Simulation summary

| compound | symmetry | system | measured | theory | remark | result |
|---|---|---|---|---|---|---|
| Ba4Ta2O9 (barium tantalum oxide) | P63/m | strontium substitutional on barium (site 3 of 3), site fraction 1/8 | - | SevenNet-l3i5 (machine-learned potential) | - | substitution energy -0.63 eV |
| In2AlGa2As5 (indium aluminum gallium arsenide) | P1 | - | - | DFT-PBEsol | - | density 5.166 g/cm³; mean distance to the nearest neighbour 2.490 Å; lattice constant a 5.836 Å; lattice constant b 7.125 Å; lattice constant c 7.152 Å; mean distance from Ga to its 4 nearest neighbours 2.461 Å |
| Zn2SSe | P-4m2 | manganese substitutional on zinc, 6.25% Mn-doped | - | DFT-PBEsol | - | computed widest gap near the Fermi level 1.241 eV; computed gap between filled and empty levels 1.241 eV |
| Ga2Te3 (gallium telluride) | Cc | - | - | DFT-PBE | - | computed smallest direct gap 0.713 eV |
| Mn-Fe-Co-Ni compound MnFeCoNi | Pmm2 | - | - | MEAM (force field) | without LO-TO splitting | highest zone-center phonon 266 cm-1 |
| pyrite-type IrO2 | - | indium substitutional on iridium, site fraction 1/8 | - | AM05 | - | density of states within about 0.4 eV of the Fermi level 0.596 states/eV per atom |
| GeSi5 | P3m1 | antimony substitutional on germanium (site 2 of 2), site fraction 1/6 | - | DFT-PBEsol | - | computed widest gap near the Fermi level 0.289 eV; computed gap between filled and empty levels 0.000 eV |
| Mo3InTe3 | P63/m | (0001) surface, 6.9 Å film | - | DFT-PBE | - | mean distance to the nearest neighbour 2.787 Å; distance between the film's outermost nuclei 4.809 Å; shortest distance between two atoms 2.454 Å |
| MnCr2S4 (manganese chromium sulfide) | I41/amd | - | MnCr2S4 (Fd-3m): ordered moment = 4.7 μB (powder, for Mn, 4.2 K, neutron diffraction) | r2SCAN0 | - | computed widest gap near the Fermi level 2.682 eV; computed gap between filled and empty levels 2.682 eV; largest spin moment on one atom 4.451 μB |
| SiO2 | - | slab model of the (001) surface, thickness ≈ 9 Å, S substituted for the outermost O | - | HSE06@PBE | - | computed band gap 4.20 eV |
| Zr-Ga compound Zr3Ga2 | P4/mbm | (100) face, 10.9-Å-thick slab | - | DFT (LDA) | - | density of states within about 0.2 eV of the Fermi level 1.273 states/eV per atom |
| CdZnSSe (010) surface | Pmc21 | 7.0-Å-thick slab | - | DFT-PBEsol | - | electron affinity 4.01 eV |
| SrTiO3 | P4/mmm | N substituting for O (site 2 of 2), under +1% of biaxial strain in the (001) plane, 8.33% N | - | DFT-PBEsol | - | net spin moment of the cell 1 μB; largest spin moment on one atom 0.409 μB |
| MgZn3O4 (magnesium zinc oxide) | Imm2 | (100) face, 6.9-Å-thick slab | - | SevenNet-0 (machine-learned potential) | - | surface energy 1.02 J/m2 |
| In3PAs2 | I-4m2 | under -1.5% of biaxial strain in the (001) plane | unstrained In3PAs2 (alloy, F-43m): band gap = 0.7 eV (0 K, transmission edge and photoluminescence) | DFT-HSE06 | - | computed widest gap near the Fermi level 0.886 eV; computed gap between filled and empty levels 0.886 eV |
| MnTiAsSb (11-20) surface | P3m1 | 7.5-Å-thick slab | - | DFT-PBEsol | - | density of states within about 0.2 eV of the Fermi level 0.713 states/eV per atom; spin polarisation near the Fermi level 4.20 %; largest spin moment on one atom 3.739 μB |
| ZrN (zirconium nitride) | P63/mmc | - | - | MACE-MPA-0 (machine-learned potential) | - | elastic constant C44 107.5 GPa |
| RbSrCO3F | P-6m2 | - | - | r2SCAN+D3(BJ) | - | formation energy -2.65 eV/atom |
| Ga2NAs (11-20) surface | P3m1 | 7.1-Å-thick slab | - | DFT-PBEsol | - | computed band gap 0.61 eV |
| In2AlN3 (indium aluminum nitride) | P3m1 | silicon substitutional on aluminum, site fraction 1/4 | - | DFT-PBEsol | - | substitution energy 1.30 eV |
| PbSnSTe (11-20) surface | R3m | 4.3-Å-thick slab | - | WC | - | electron affinity 3.39 eV |
| Ta3CrTe7Se | - | sheet | - | DFT-r2SCAN | - | density of states within about 0.4 eV of the Fermi level 0.365 states/eV per atom; spin polarisation near the Fermi level 14.75 %; largest spin moment on one atom 2.185 μB |
| rock-salt InN | Fm-3m | (001) surface, 13.9 Å film | - | PET-MAD-S 1.6 (machine-learned potential) | - | surface energy 0.95 J/m2 |
| Z phase (NbCrN) | - | (100) face, 6.0-Å-thick slab | - | DFT-r2SCAN | - | density of states within about 0.2 eV of the Fermi level 0.744 states/eV per atom |